compound  space group  case  experimental value  functional  remark  result
zinc-blende InN  -  +1.5% uniaxial strain along [110]  InN (F-43m): highest zone-centre phonon 457 cm⁻¹ (film, Raman scattering)  DFT (PBEsol)  without LO-TO splitting  top zone-centre optical mode 452 cm-1
Bi1 Se1 Th1  P4/nmm, No. 129  -  -  SevenNet-l3i5 (machine-learned potential)  -  heat of formation -1.07 eV/atom
Co1 Cu2  P-3m1, No. 164  -  -  DFT (PBE)  -  net magnetization 0.53 μB per atom
In2 Mg2 O5  P6_3/mmc, No. 194  -  -  DFT (PBE)  -  conduction-band effective mass 0.24 mₑ
Hf1 S4 Si4 Zr3  I4mm, No. 107  -  -  SCAN  doubtful: it includes the strain energy of another functional's geometry  heat of formation -1.33 eV/atom
NbWS2Se2  -  sheet, +1.6% biaxial strain in its plane  -  DFT (PBE)  -  average distance from each atom to its closest neighbor 2.484 Å; thickness excluding van der Waals radii 3.214 Å; min. Se–1NN distance 2.566 Å; longest Se bond length in the first coordination shell 2.631 Å
α-CsPbI3  Pm-3m, No. 221  -  CsPbI3 (Pnma): volume 44.39 Å³/atom (293 K, diffraction)  DFT (PBE)  -  average volume per atom 52.4 Å³ per atom
Al4 Mg1 O8 Zn1  F-43m, No. 216  +3.6% biaxial strain in the (001) plane, other dimensions held  -  DFT (PBEsol)  -  average distance from each atom to its closest neighbor 1.950 Å; min. Zn–1NN distance 2.009 Å; longest Zn bond length in the first coordination shell 2.009 Å
O5 Sb1 Ta1  I4mm, No. 107  -  -  DFT (PBE)  without LO-TO splitting  top zone-centre optical mode 982 cm-1
B4 N3 P1  P-6m2, No. 187  -  -  r²SCAN+D3(BJ)  -  heat of formation -0.30 eV/atom
Cr1 Te2  Pa-3, No. 205  no spin  -  revPBE  doubtful: it includes the strain energy of another functional's geometry  E − E(FM start) 973.6 meV per Cr atom
ScAlO3  R3c  -  -  HSE06 hybrid DFT  -  calculated direct gap E_g,dir 6.867 eV
Ge2BiSbTe5  R3m  -  -  HSE06 hybrid DFT  doubtful: the step to a band edge, which was taken from another method's bands, may not hold here  calculated band gap 0.38 eV
columbite TiO2  -  -  TiO2 (P42/mnm): volume 10.41 Å³/atom (diffraction)  PET-MAD-S 1.6 (machine-learned potential)  -  average volume per atom 10.2 Å³ per atom
Ge2 Hf1 Pd2 Pt1  P2/m, No. 10  -  -  DFT (PBE)  -  average volume per atom 16.6 Å³ per atom
Al5 As6 In1  Cm, No. 8  on the lattice of InAl5P6  -  HSE06@PBE  -  calculated band gap 2.08 eV
Br2 Sc1  Fm-3m, No. 225  -  -  revPBE  -  DOS within ~0.2 eV of E_F 1.909 states/eV per atom; mean Fermi velocity ⟨v_F⟩ 1.270 10⁵ m/s
As3 Ga1 In2  P3m1, No. 156  -  -  DFT (PBE)  -  K_0 51 GPa
As1 Ga3 Sb2  Imm2, No. 44  -  -  DFT (PBE)  -  lattice parameter a 4.292 Å; b lattice parameter 12.86 Å; c lattice constant 6.048 Å; ρ 5.252 g/cm³; average distance from each atom to its closest neighbor 2.562 Å; min. Ga–1NN distance 2.495 Å
Ba2TiSnO6  P4/mmm  +3% biaxial strain in the (110) plane  -  DFT (PBEsol)  -  lattice parameter a 5.768 Å; c lattice constant 4.195 Å; ρ 6.400 g/cm³; average distance from each atom to its closest neighbor 2.187 Å; min. Sn–1NN distance 2.048 Å; longest Sn bond length in the first coordination shell 2.143 Å
CaRuN2  R3m  -  -  r²SCAN+rVV10  doubtful: it includes the strain energy of another functional's geometry  heat of formation -0.16 eV/atom
marcasite-type RuSb2  Pnnm, No. 58  +1% biaxial strain in the (001) plane  -  DFT (PBEsol)  -  lowest zone-center optical phonon frequency (negative if imaginary) 87.19 cm-1
Pb8 S7 Se1  P2/m, No. 10  -0.75% biaxial strain in the (001) plane  -  HSE06 hybrid DFT  -  calculated band gap 0.78 eV
Bi1 Cl1 Hg2  R3m, No. 160  -  -  r²SCAN+D4  doubtful: it includes the strain energy of another functional's geometry  heat of formation -0.14 eV/atom
O2 Sn1  P4_2/nmc, No. 137  on the lattice of ZrO2  unstrained O2 Sn1 (rutile, P42/mnm): highest zone-centre phonon 779.5 cm⁻¹ (powder, 80 K, Raman spectroscopy)  PET-OMAD-S (machine-learned potential)  without LO-TO splitting  top zone-centre optical mode 697 cm-1
Bi1 O4 Se2 Y3  Amm2, No. 38  +0.5% biaxial strain in the (010) plane  -  r2SCAN meta-GGA  -  elastic strain energy 0.394 meV atom⁻¹; average in-plane normal stress (+ tensile, − compressive) 0.866 GPa
Ag2 Cr1 O19 Ti8  C2/m, No. 12  -  -  PBE+U  -  lattice parameter a 12.28 Å; b lattice parameter 3.795 Å; c lattice constant 16.01 Å; angle β between the conventional lattice vectors a and c 103.7 deg
Al2SeS  P-6m2  -  -  PBE+D3(BJ)  -  heat of formation -0.78 eV/atom
TiAl  P-6m2  +0.8% biaxial strain in the (11-20) plane  -  PET-OMat-S (machine-learned potential)  -  elastic strain energy 1.419 meV atom⁻¹; average in-plane normal stress (+ tensile, − compressive) 1.415 GPa
RbCs4I3Br2  P4/mmm  -  -  DFT (PBE)  -  directionally averaged hole effective mass (harmonic mean) 1.293 mₑ
Mg5 Se6 Zn1  Cmmm, No. 65  -  -  DFT (PBE)  -  lowest zone-center optical phonon frequency (negative if imaginary) -36.85 cm-1
As1 Mn2 Na2 Sb1  P4mm, No. 99  -2.25% biaxial strain in the (001) plane  -  DFT-LDA  -  net magnetization 0.00 μB per atom